Task: estimate the DFT (r2SCAN) result for monoclinic K$_{3}$Cr$_{2}$P$_{3}$S$_{12}$ in P2$_{1}$/c.
Answer: volume 27 Å³/atom
In the lab, it shows a volume of 25.68 Å³/atom (diffraction).

Task: estimate the RPBE result for spinel CdCr$_{2}$S$_{4}$.
Answer: calculated band gap 0.7 eV
Experimentally, CdCr2S4 (Fd-3m) has an optical gap of 1.6 eV (spinel, 298 K).

Task: estimate the hybrid DFT (HSE06) result for rutile-type CrO$_{2}$.
Answer: formation energy -1.9 eV/atom
In the lab, it shows a formation enthalpy of -582.8 kJ/mol (298 K).

Q: What does HSEsol give for B2 CsAu?
A: The volume is 38 Å³/atom.
Experimentally, it has a volume of 38.60 Å³/atom (293 K, diffraction).

Q: What does optB88-vdW give for A15 Nb3Al in Pm-3n?
A: The volume is 17 Å³/atom.

Q: What does r2SCAN+D4 give for orthorhombic Ga$_{2}$SnGeS$_{6}$ in Fdd2?
A: The volume is 24 Å³/atom.
Experimentally, it has a volume of 23.79 Å³/atom (298 K, diffraction).

Task: estimate the vdW-DF-cx result for monoclinic K$_{3}$GdF$_{6}$ in P2$_{1}$/c.
Answer: lattice constant a 6.365 Å, lattice constant b 6.641 Å, lattice constant c 11.019 Å and cell angle β 124.31 degrees
When K3GdF6 (P21/c) is measured, a = 6.376, b = 6.592 Å (single crystal, single-crystal X-ray diffraction, on the paper's own axes).

Q: What does revPBE give for cubic BaF2 in Fm-3m?
A: The volume is 21 Å³/atom.
When BaF2 (Fm-3m) is measured, the volume is 19.86 Å³/atom (diffraction).

Q: What does DFT (PBEsol) give for antifluorite K$_{2}$Te?
A: The calculated band gap is 2.2 eV.

Q: What does r2SCAN+D3 give for CsNO3 in P31?
A: The lattice constant a is 10.806 Å and the lattice constant c is 7.656 Å.
In the lab, CsNO3 (P31) shows a = 10.902, c = 7.74 Å (diffraction).

Q: What does revPBE give for chalcopyrite ZnGeP$_{2}$?
A: The calculated band gap is 1.1 eV.
Measurements on ZnGeP2 (I-42d) find a band gap of 2.2 eV (chalcopyrite, 298 K).

Task: estimate the r2SCAN+D3 result for orthorhombic Mg$_{3}$(BO$_{3}$)$_{2}$ in Pnnm.
Answer: static dielectric constant 7
In experiments on Mg3(BO3)2 (Pnnm), the static permittivity is 7.2 (ceramic, at 16 GHz).

Task: estimate the r2SCAN+U+rVV10 with independent particles and r2SCAN+U+rVV10's gap, at long wavelengths result for CdCl2-type NiCl2 in R-3m (on the r2SCAN+U+rVV10 structure).
Answer: refractive index 2.01 and birefringence 0.0801

Task: estimate the HSE06+D3 result for ottemannite Sn$_{2}$S$_{3}$.
Answer: lattice constant a 8.706 Å, lattice constant b 3.732 Å and lattice constant c 13.726 Å
Experimentally, Sn2S3 (Pnma) has a = 8.864, b = 3.747, c = 14.02 Å (diffraction, on the paper's own axes).

Q: What does mBJ give for Cs$_{2}$AgBiCl$_{6}$ double perovskite in Fm$\bar{3}$m (structure relaxed with r2SCAN+rVV10)?
A: The calculated band gap is 2.8 eV.
In the lab, it shows a band gap of 2.77 eV (elpasolite (double perovskite), powder, indirect).

Task: estimate the r2SCAN+rVV10 result for cubic NiS$_{2}$ (remark: in its own antiferromagnetic order).
Answer: net magnetic moment 0.0 μB/atom